Computed values

When lanthanum scandium oxide (P3m1, #156) is calculated with LDA, the mean atomic volume is 13 Å³/atom. In the lab, LaScO3 (Pnma) shows a volume of 13.31 Å³/atom (diffraction).